Computed values

Be2Zn3S5 (R3m), at 10 GPa; GGA-PBEsol; average volume per atom 15.6 Å³/atom
Pb5Se4Te (I4/mmm); r²SCAN; average volume per atom 30.6 Å³/atom
Na2Li2TiS2O2 (C2/m), at 8 GPa; PET-OMat-S (machine-learned potential); average volume per atom 12.6 Å³/atom
Ba2PbS3 (P-3m1); HSE; average volume per atom 30.7 Å³/atom
TiPt2Al4 (R-3m), +1.5% biaxial strain in the (11-20) plane; r²SCAN; average volume per atom 16.0 Å³/atom
CaCd2P2 (P-3m1); SevenNet-0 (machine-learned potential); average volume per atom 22.9 Å³/atom; vs expt.: volume = 22.28 Å³/atom (diffraction)
Ge6Si5C3 (Cm), at 8 GPa; r²SCAN; average volume per atom 15.6 Å³/atom
HfTi2N3 (C2/m); PET-OMat-S (machine-learned potential); average volume per atom 10.4 Å³/atom
AuF3 (C2/m); r²SCAN+D3(BJ); average volume per atom 15.2 Å³/atom
HgZn5S5Se (P3m1), -0.8% uniaxial strain along [0001]; r²SCAN; average volume per atom 21.0 Å³/atom
SrTiO3 (P4mm); rev-vdW-DF2; average volume per atom 12.1 Å³/atom; vs expt.: SrTiO3 (Pm-3m): volume = 11.85 Å³/atom (diffraction)
Hf6ScGaN (P3m1); GGA-PBEsol; average volume per atom 18.9 Å³/atom
LiLa2FeO6 (R-3), -1% biaxial strain in the (11-20) plane; GGA-PBEsol (remark: not the ground state); average volume per atom 10.8 Å³/atom
Rh5CoAl6 (Cmmm); r²SCAN+rVV10; average volume per atom 12.8 Å³/atom
NpSi2 (C2/c), +1.2% uniaxial strain along [010]; MACE-MPA-0 (machine-learned potential); average volume per atom 18.4 Å³/atom
orthorhombic NiGe (Pnma); r²SCAN; average volume per atom 13.3 Å³/atom; vs expt.: volume = 13.40 Å³/atom (diffraction)